Simulation summary

formula & space group & method & Lu spin magnetic moment m$_{s}$ [Bohr magnetons] & Fe spin magnetic moment m$_{s}$ [Bohr magnetons] & experiment \\
\hline
C15 LuFe2 & Fd-3m & optB88-vdW & 0.23 & 1.72 & ordered moment 1.69 μB (polycrystal, for Fe, 4.2 K, 57Fe spin-echo NMR) \\